EuLi2O14Si6 (C2, No. 5)
functional: PBE+U
ΔHf: -3.12 eV/atom

AlIn2N6Sc2Y (Cm, No. 8)
functional: DFT (LDA)
remark: doubtful: it includes the strain energy of another functional's geometry
ΔHf: -1.24 eV/atom

CuO2Zn (Ima2, No. 46)
functional: DFT (LDA)
remark: doubtful: it includes the strain energy of another functional's geometry
ΔHf: -1.12 eV/atom

CaCoP2Pd (I-4m2, No. 119)
functional: optB88-vdW
remark: doubtful: it includes the strain energy of another functional's geometry
ΔHf: -0.79 eV/atom

AsGaInP (P3m1, No. 156)
functional: DFT-PBEsol
ΔHf: -0.24 eV/atom

CaLi2 (Fd-3m, No. 227)
functional: DFT (LDA)
ΔHf: -0.01 eV/atom
lab value: CaLi2 (P63/mmc): formation enthalpy = -8.099 kJ/mol (solution calorimetry in liquid Al)

Ni2SrTiZn (Amm2, No. 38)
functional: DFT-r2SCAN
ΔHf: 0.02 eV/atom

Cd2MgSeTe2 (P3m1, No. 156)
functional: revPBE+D3(BJ)
ΔHf: -0.46 eV/atom

O6Se2TiZr3 (Pm, No. 6)
functional: MACE-MPA-0+D3(BJ) (machine-learned potential)
ΔHf: -2.75 eV/atom

Ge3HfSi2 (P3m1, No. 156)
functional: DFT-PBEsol
ΔHf: 0.25 eV/atom

HfS4Sn (P-3m1, No. 164)
functional: rev-vdW-DF2
ΔHf: -1.12 eV/atom

CoMoSi4 (Cmmm, No. 65)
functional: DFT-PBEsol
ΔHf: -0.28 eV/atom

pyrite IrO2
functional: DFT-r2SCAN
ΔHf: -0.86 eV/atom
lab value: IrO2 (tetragonal, P42/mnm): formation enthalpy = -249.4 kJ/mol (298 K)

GeIn2O7Si (Cm, No. 8)
functional: DFT (LDA)
remark: doubtful: it includes the strain energy of another functional's geometry
ΔHf: -2.21 eV/atom

Ge2Si5 (Imma, No. 74)
functional: PET-OMat-S (machine-learned potential)
ΔHf: 0.01 eV/atom

CdGe2MgO4 (P4mm, No. 99)
functional: rev-vdW-DF2
ΔHf: -1.47 eV/atom